PBEsol predicts that IrRh in R3̄m has a volume of 13.8 Å3/atom.

HSE06 gives Hg7Se6Te in R3m (at 1.5 GPa) a calculated electronic band gap of 0.00 eV.

PBEsol predicts that AlIn₄P₄Sb in R3m has a frequency of the lowest Γ-point optical mode (negative values denote imaginary frequencies) of 35.28 1/cm.

PET-OMat-S (machine-learned potential) gives CHf₂N₄ in P3̄m1 (under uniaxial strain of +2% in the [0001] direction) a volume of 12.5 Å3/atom.

PET-OMAD-S (machine-learned potential) predicts that CaSr₄ in R3̄m (remark: without LO-TO splitting) has a top zone-centre optical mode of 122 1/cm.

r2SCAN+rVV10 predicts that alpha-plumbous oxide (under uniaxial strain of +3% in the [001] direction) has a volume of 20.3 Å3/atom. In experiments on unstrained PbO (P4/nmm), the volume is 19.88 Å³/atom (300 K, diffraction).

PBEsol gives Cu3Ag in I4/mmm a phonon-induced electrical resistivity parallel to the basal plane at 300 K of 2.132 μΩ cm, a phonon resistivity ρph parallel to c at T = 300 K of 1.979 μΩ cm, a λ of 0.139 and an electron mean free path λ (300 K) of 36.44 nm.

PBEsol predicts that NbV₄W in F4̄3m has a B0 of 226 GPa.

PBEsol+DMFT predicts that LuVO4 in Cmcm has a largest screened d-shell local moment in the paramagnetic phase of 0.080 Bohr magnetons and a highest instantaneous on-site magnetic moment of the d electrons of 1.477 Bohr magnetons.

rVV10 predicts that solid hydrogen peroxide (HO) in P41212 (+1.6% biaxial strain in the (110) plane) (remark: without LO-TO splitting) has a top zone-centre optical mode of 3203 1/cm.

LAK gives Au2Cu3 in R-3m an electronic density of states near the Fermi level (within about 0.2 eV) of 0.272 states/eV per atom.

PBEsol predicts that Li₅OP in P4/mmm has a volume of 11.0 Å3/atom.

r2SCAN predicts that LaMo₂N₆Y in Amm2 (-1.5% equibiaxial strain in (010)) (remark: doubtful) has a static dielectric constant ε0 of 25.9.

PET-OMAD-S (machine-learned potential) predicts that Mo₂Si₄TaTi in Pmm2 has a frequency of the lowest Γ-point optical mode (negative values denote imaginary frequencies) of 88.05 1/cm.

r2SCAN predicts that RhSnTi in P6₃/mmc has an out-of-plane (c-axis) ρλ product of 4.975 10⁻¹⁶ Ω m².

PBEsol predicts that Tl2GeCl5Br in I4mm has a relative permittivity εr (electronic contribution, averaged over directions) of 4.478 and a n_avg (long-wavelength limit, mean over directions) of 2.116.

r2SCAN+rVV10 predicts that As₂CdMgSb₂Si₂ in C2 (remark: doubtful: it includes the strain energy of another functional's geometry) has a ΔEf of -0.13 eV per atom.

r2SCAN+SOC predicts that AgF₃Na₂ in Immm has a calculated electronic band gap of 1.88 eV.

HSE06 gives HfIr₂Zn in P4/mmm a frequency of the lowest Γ-point optical mode (negative values denote imaginary frequencies) of 125.3 1/cm.

PET-OMat-S (machine-learned potential) predicts that As₃P₅Tc₂ in P1 has a B0 of 122 GPa.

PBEsol gives wolframite-type ScTaO4 in P2/c (-3% uniaxial strain along [010]) (remark: without LO-TO splitting) a top zone-centre optical mode of 823 1/cm.

M11-L gives zinc-blende magnesium selenide in F4̄3m (+1.2% equibiaxial strain in (001)) a calculated electronic band gap of 3.37 eV. Experiment gives unstrained MgSe (zincblende, F-43m) a band gap of 4.0 eV.

MACE-MPA-0 (machine-learned potential) predicts that Al₂CaMgPt₂ in P3̄m1 has a frequency of the lowest Γ-point optical mode (negative values denote imaginary frequencies) of 62.70 1/cm.

HSE06+BSE gives beta-Si3N4 in P63/m (-1.5% uniaxial strain along [11-20]) a refractive index at 589 nm including excitonic effects of 2.142. When unstrained Si3N4 (β, P63/m) is measured, the refractive index is 2.02 (single crystal, at 589 nm, in the basal plane, immersion).

HSE06 gives ScIn2AlN4 in R-3m a calculated electronic band gap of 3.03 eV.

RPA@r2SCAN predicts that LaAu2Si2 in I4/mmm has a ΔEf of -0.61 eV per atom.

PBEsol gives K₂NbO₆Ta in Imm2 (-1% equibiaxial strain in (010)) (remark: without LO-TO splitting) a top zone-centre optical mode of 915 1/cm.

PBEsol predicts that MgSe₆Zn₅ in P3m1 has a static dielectric constant ε0 of 9.6.

HSE06 gives CdMg₂S₂Se₂Zn in C2 a volume of 24.3 Å3/atom.

MACE-MPA-0 (machine-learned potential) gives Cs₂Pd₂RbS₄Tl in Cm a volume of 29.5 Å3/atom.

r2SCAN predicts that copper indium ditelluride in R3m (remark: without LO-TO splitting) has a top zone-centre optical mode of 192 1/cm.

HSE06 gives corundum divanadium trioxide (-2% equibiaxial strain in (101̄0)) (remark: doubtful) a strain energy of 8.682 meV/atom and a half-trace of the in-plane stress tensor (compression negative) of -6.758 GPa.